First-principles data

Calculations on 1T-HfSe2 in P-3m1 (-0.75% biaxial strain in the (0001) plane) with r2SCAN0 yield a theoretical smallest direct gap of 2.993 eV. Measurements on unstrained HfSe2 (1T, P-3m1) find a smallest direct gap of 2.02 eV (reflectivity).
With PBEsol, we obtain for Hf3ZrO8 in I-42m (-3% uniaxial strain along [001], other dimensions held) a theoretical smallest direct gap of 4.152 eV.
With PBE0@PBE, we obtain for Al5InAs3P3 in P1 (+3.6% uniaxial strain along [100]) a theoretical smallest direct gap of 2.968 eV.
Calculations on ordered ZnS0.8Te0.2 in I-4m2 (+1.5% (001) biaxial strain) with HSE06 yield a theoretical smallest direct gap of 2.352 eV.
Calculations on BaSrF2Cl2 in Imma (uniaxial [010] strain of +1%, laterally clamped) with HSE06@PBE yield a theoretical smallest direct gap of 7.097 eV.
With GLLB-SC, we obtain for Sn2SSe3 in P-3m1 (-1% biaxial strain in the (0001) plane) a theoretical smallest direct gap of 1.655 eV.
Calculations on a nanosheet of gallium telluride with PBEsol yield a theoretical smallest direct gap of 1.962 eV.
Calculations on rock-salt BaSe in Fm-3m (-0.75% biaxial strain in the (001) plane) with PBE yield a theoretical smallest direct gap of 2.169 eV. As measured, unstrained BaSe (NaCl structure, Fm-3m) has a smallest direct gap of 3.66 eV (2 K, at X).
Calculations on TiSiO4 in P63mc with HSE06 yield a theoretical smallest direct gap of 5.795 eV.
With LDA, we obtain for Na2O in Fm-3m (+4.5% shear strain between [001] and [110]) a theoretical smallest direct gap of 2.123 eV.
With HSEsol, we obtain for ordered Ga1.5Al0.5O3 in R3 a theoretical smallest direct gap of 4.858 eV. In the lab, Ga1.5Al0.5O3 (alloy, monoclinic beta, C2/m) shows a band gap of 5.15 eV (film, XPS energy loss onset).
With GW (G₀W₀@PBE), we obtain for 3C-silicon carbide in F-43m (+0.75% (110) biaxial strain) a theoretical smallest direct gap of 5.447 eV. When unstrained SiC (cubic, F-43m) is measured, the smallest direct gap is 6.0 eV (300 K).
Calculations on In2GeSiO7 in Cm (+1.5% (100) biaxial strain) with HSE06@PBE yield a theoretical smallest direct gap of 3.824 eV.
With HSE06@PBE, we obtain for YAlGa2N4 in I-4 a theoretical smallest direct gap of 3.707 eV.
With PBE, we obtain for tetragonal palladium sulfide (at a pressure of 6 GPa) (remark: doubtful: the gap is so narrow that the bands may be crossed or inverted) a theoretical smallest direct gap of 0.157 eV. When PdS (P42/m) at ambient pressure is measured, the band gap is 1.6 eV.
With HSE06@PBE, we obtain for Na2TaNbO6 in C2 a theoretical smallest direct gap of 5.953 eV.
With revPBE, we obtain for WSTe in R3m a theoretical smallest direct gap of 1.676 eV.
Calculations on BaSrZrSnO6 in F-43m (+1% (001) biaxial strain) with PBE yield a theoretical smallest direct gap of 4.590 eV.
With PBEsol, we obtain for ordered Al0.5Ga0.5N in P3m1 a theoretical smallest direct gap of 2.839 eV.
With HSE06, we obtain for TiSi3O8 in Cmmm a theoretical smallest direct gap of 3.567 eV.
With HSE06@PBE, we obtain for Cd6S2Se3Te in P31m (uniaxially strained by +1.2% along [0001]) a theoretical smallest direct gap of 1.606 eV.
Calculations on ZrO2 in P42/nmc (+1.5% biaxial strain in the (110) plane, other dimensions held) with GW (G₀W₀@PBE) yield a theoretical smallest direct gap of 5.519 eV. As measured, ZrO2 (tetragonal, P42/nmc) has a smallest direct gap of 5.87 eV (film, nanostructure, 5 nm layers in Al2O3 nanolaminate, Al2O3 absorption subtracted, optical transmission and reflection).
With PBE, we obtain for Sn2GeSiN4 in Pmc21 a theoretical smallest direct gap of 1.302 eV.
Calculations on AlInGa2O6 in P-3m1 (-1.5% (10-10) biaxial strain) with HSE06@PBE yield a theoretical smallest direct gap of 3.690 eV.